monoclinic Cu2GeS3 (space group Cc), (010) surface, ending in half a plane of Cu2S2 over CuGeS2, from the bulk band edges
functional: DFT (r2SCAN)
ionisation energy: 5.14 eV

antimony triselenide (space group Fdd2), (100) slab, Sb-terminated, with Se beneath, from the bulk band edges
functional: r2SCAN+rVV10
ionisation energy: 4.42 eV
expt.: Sb2Se3 (orthorhombic, Pbnm setting, Pnma): ionisation energy 5.13 eV ((100) face, XPS valence band edge and secondary electron cut-off)

barium silver fluoride (BaAg6F12) (space group R-3m), (01-12) slab, terminated by 2 F (out of AgF2), with Ag (out of AgF2) and 2 F beneath, from the bulk band edges
functional: hybrid DFT (HSE06)
ionisation energy: 7.24 eV

Cd3TeSe2 (space group Fdd2), (100) surface, ending in Cd over CdTeSe2, from the bulk band edges
functional: r2SCAN+rVV10
ionisation energy: 5.79 eV

Mn2TiO4 (space group P4322), (110) surface, ending in half a plane of Mn over O, from the bulk band edges
functional: hybrid DFT (HSE06)
ionisation energy: 5.12 eV

cesium ytterbium chloride (Cs2YbCl4) (space group I4/mmm), (001) slab, Cl-terminated, with Cs beneath, from the bulk band edges
functional: r2SCAN+rVV10
remark: The ionisation energy lies outside the usual range, so it may be wrong
ionisation energy: 1.59 eV

Cu3GaAl2Se6 (space group C2), (111) surface, ending in 3 Se over 3 Al, 3 Se and Ga2Al, from the bulk band edges
functional: DFT (r2SCAN)
ionisation energy: 5.32 eV

LaAgSe2O8 (space group P-1), (01-1) slab, O-terminated, with a half-occupied layer of O, LaSe and O beneath, from the bulk band edges
functional: DFT (r2SCAN)
ionisation energy: 6.59 eV

copper gallium aluminum selenide (Cu2GaAlSe4) (space group I-4), (110) slab, CuGaSe2-terminated, with CuAlSe2 beneath, from the bulk band edges
functional: DFT (r2SCAN)
ionisation energy: 5.16 eV

cobalt gallium selenide (CoGa2Se4) (space group I-4), (001) slab, terminated by a half-occupied layer of Ga, with 2 Se beneath, from the bulk band edges
functional: DFT (r2SCAN)
ionisation energy: 5.94 eV

C12H24Br2FeN24O6 (space group P-1), (1-10) slab, terminated by O (out of NO2), with H (out of 3 H), H, H (out of 3 H), Br (out of BrO), O (out of BrO), 2 H (out of 3 H), 2 H (out of 3 H), H, NO (out of NO2) and C2N beneath, from the bulk band edges
functional: hybrid DFT (HSE06)
ionisation energy: 5.95 eV

half-Heusler SnNiTh, (111) slab, Sn-terminated, with Ni beneath, from the bulk band edges
functional: hybrid DFT (HSE06)
ionisation energy: 4.66 eV